With PBE+D3(BJ), we obtain for a 2D form of Bi2 Sb4 Se6 Te3 (under an in-plane biaxial strain of -1.2%) an effective mass of electrons of 0.10 m_e.
With PBEsol, we obtain for Co2 Ta1 (space group Fd-3m) (ε_biax = -0.5% in the (111) plane) an average volume per atom of 12 A^3/atom. Measurements on unstrained Co2 Ta1 (Fd-3m) find a volume of 12.59 Å³/atom (diffraction).
With MACE-MPA-0 (machine-learned potential), we obtain for C1 Te1 Zn3 (space group P3m1) a C11 of 49.80 GPa, a C12 of 65.91 GPa, a C13 of 31.00 GPa, a C33 of 94.31 GPa and a C44 of -75.03 GPa.
With PBE+D3, we obtain for GaTe (space group R3m) (remark: doubtful: the gap is so narrow that the bands may be crossed or inverted) a computed E_gap of 0.1 eV. As measured, GaTe (layered, C2/m) has a band gap of 1.66 eV (300 K).